B33 ZrNi in Cmcm was studied in r²SCAN, where its mean atomic volume equals 16.6 A^3/atom. In experiments on it, the volume is 16.65 Å³/atom (diffraction). defect chalcopyrite mercury thiogallate (structure from r2SCAN relaxation) was studied in LAK, where its computed energy gap equals 2.37 eV. Experiment gives it a band gap of 3.0 eV (extrapolated to 0 K, by photoluminescence excitation, on a single crystal). Within r2SCAN+rVV10, spinel zinc chromite is found to have a cohesive energy of 5.26 eV/atom. Within HSEsol, V2AlC MAX phase in P63/mmc is found to have a stiffness matrix element C33 of 364 GPa, a stiffness matrix element C44 of 170 GPa and a stiffness matrix element C66 of 145 GPa. cesium bismuth bromide perovskite was studied in B3LYP, where its computed energy gap equals 3.79 eV. In the lab, it shows a band gap of 2.5 eV. tetragonal triiron phosphide in I-4 was studied in r2SCAN+D3, where its lattice constant a equals 9.067 Å and its length of lattice vector c equals 4.353 Å. Experiment gives Fe3P (I-4) a = 9.1, c = 4.45 Å (tetragonal). Within rev-vdW-DF2, Li2BeF4 in R-3 is found to have a formation enthalpy of -3.23 eV/atom. Experimentally, it has a formation enthalpy of -544.18 kcal/mol (298 K). tetragonal hafnium germanate in I41/a was studied in GGA-PBEsol, where its stiffness matrix element C33 equals 338 GPa, its stiffness matrix element C44 equals 77.5 GPa and its stiffness matrix element C66 equals 96.9 GPa.